First-principles data

LaPO4 in I4_1/a by DD-RSH-CAM => calculated band gap 8.88 eV; vs experimental value: LaPO4 (P21/c): band gap = 8.7 eV
Na2CaHfTe4 in P2/m by DFT-r2SCAN => calculated band gap 0.57 eV
Mg5ZnO6 in P-4m2 by PBEsol0 => calculated band gap 4.68 eV
PbCl4 in I-42m by DFT-r2SCAN => calculated band gap 2.57 eV
AuCu5Ga2 in I4/mmm by WC => calculated band gap 0.00 eV
MgScCu2 in Fm-3m by WC => calculated band gap 0.00 eV
W3MoS4Te4 in P3m1, -3% (0001) biaxial strain by PBEsol+DMFT => calculated band gap 0.00 eV
CdZrSeO6 in P312 by DFT-HSE06 => calculated band gap 3.12 eV
CdIn4P4Se in R3m, shear strain of +2.4% between the [1-100] and [11-20] directions by GW (G0W0@r2SCAN) => calculated band gap 1.15 eV
V4Cr in R-3m by DFT-r2SCAN => calculated band gap 0.00 eV
Cs2CaBr2I2 in I4/mmm by DFT-PBEsol => calculated band gap 4.12 eV
fluorite-type SrCl2 in Fm-3m by M11-L => calculated band gap 4.81 eV; vs experimental value: band gap = 7.5 eV
Mg2CdHgTe4 in P3m1, -2% biaxial strain in the (0001) plane by DFT-HSE06 => calculated band gap 1.39 eV
Ti2SnN in R3m by HSE12s => calculated band gap 0.00 eV
Pb3MgSe2Te2 in R3m, +1% (10-10) biaxial strain by DFT-r2SCAN => calculated band gap 0.76 eV
TiV5Sn2 in P-4m2 by DFT-HSE06 => calculated band gap 0.00 eV
Hf3VN4 in P-6m2, on the lattice of Hf3NbN4 by LDA (VWN) => calculated band gap 0.00 eV
AgAlO2 in P6_3/mmc, shear strain of +2.25% between the [11-20] and [0001] directions by PBE0 => calculated band gap 3.62 eV; vs experimental value: AgAlO2 (Pna21): optical gap = 2.8 eV (give or take 0.1, at an unstated temperature, by diffuse reflectance, on a powder)
CoAg4Sn in C2/m by DFT-PBEsol => calculated band gap 0.00 eV
AlPSiSe in P3m1, fixed AlAsSiSe cell by DFT (LDA) => calculated band gap 0.61 eV
FrPtO2 in Cmcm by DFT-HSE06 => calculated band gap 0.00 eV
YAl2CNO in R-3m by evGW@r2SCAN => calculated band gap 1.19 eV
Mg5S3SeTe in Imm2 by MS0 => calculated band gap 2.47 eV
HfTiC in Pmn2_1 by HSE03 => calculated band gap 0.00 eV